DFT results

InGaO2 in P4mm by PBE+D3(BJ) -> theoretical bandgap 0.0 eV
YTaO4 in P-4m2 by HSE06@PBE -> theoretical bandgap 4.4 eV [measured: YTaO4 (P2/c): band gap = 5.1 eV (powder, absorption edge and luminescence excitation)]
hexagonal BiTaC2 in P6_3mc, No. 186 by r²SCAN+D3(BJ) -> theoretical bandgap 1.0 eV
tin selenide, 2D sheet, constrained to the GeSe lattice by LDA (VWN) -> theoretical bandgap 0.9 eV
SnC in Pnnm by PBEsol -> theoretical bandgap 0.0 eV
tetragonal WNi in P4/mmm, No. 123, (001) in-plane biaxial strain of -3.6% by PBEsol -> theoretical bandgap 0.0 eV
monoclinic MgPb4Se3Te2 in Cm, No. 8 by LDA (remark: doubtful: the k-points may have missed a band edge, or a crossing of bands) -> theoretical bandgap 0.8 eV
trigonal GaBNAs in P3m1, No. 156 by PBE+D4 -> theoretical bandgap 0.0 eV
hexagonal Zn2Al2O5 in P6_3/mmc, No. 194, at 8 gigapascals by HSE06 -> theoretical bandgap 4.1 eV
tetragonal ordered SrZr0.5Ti0.5O3 in I4/m, No. 87, +1% uniaxial deformation along [001] by HSE03 -> theoretical bandgap 3.9 eV
hexagonal boron nitride in P6_3/mmc, No. 194, starting from the NiAs-type structure by GW (G₀W₀@PBE) -> theoretical bandgap 2.0 eV [measured: BN (hexagonal, P63/mmc): band gap = 6.4 eV (approximate)]
rhombohedral ordered K0.5Li0.5BiO3 in R3m, No. 160 by PBE -> theoretical bandgap 0.0 eV
trigonal ordered Sc0.25In0.5Ga0.25N in P3m1, No. 156 by GW (G₀W₀@PBEsol) -> theoretical bandgap 1.4 eV
trigonal ordered Sn0.25Si0.75 in P3m1, No. 156, +1.2% uniaxial deformation along [1-100] by HSE06 (remark: doubtful) -> theoretical bandgap 0.5 eV
monoclinic YSc4In3N8 in Pm, No. 6, (001) in-plane biaxial strain of +1% by PBE -> theoretical bandgap 1.2 eV
rhombohedral ordered ScIn0.5Ga0.5O3 in R3, No. 146, -2.25% (0001) biaxial strain, out-of-plane dimension fixed by PBE -> theoretical bandgap 4.1 eV
HfMo3N4 in C2/m, +3.6% uniaxial strain along [100] by LDA -> theoretical bandgap 0.0 eV
Al2PAs in Cm by HSEsol -> theoretical bandgap 2.0 eV
monoclinic ordered AgBiS1.5Te1.5 in Cm, No. 8 by PBE -> theoretical bandgap 0.0 eV
rhombohedral strontium titanate in R3m, No. 160 by HSE03 -> theoretical bandgap 3.1 eV [measured: SrTiO3 (perovskite): band gap = 3.2 eV (indirect, approximate)]
InGa3B2N6 in P3m1 by HSE06@PBE -> theoretical bandgap 2.1 eV
rhombohedral aluminum phosphide in R-3m, No. 166, constrained to the GaP lattice by LDA -> theoretical bandgap 0.5 eV [measured: unstrained AlP (F-43m): band gap = 2.45 eV (300 K, indirect absorption edge)]
rhombohedral BaAu4S6 in R-3m, No. 166 by LDA -> theoretical bandgap 0.0 eV
trigonal Al2NP in P3m1, No. 156, (0001) in-plane biaxial strain of +0.5% by HSE06 -> theoretical bandgap 0.2 eV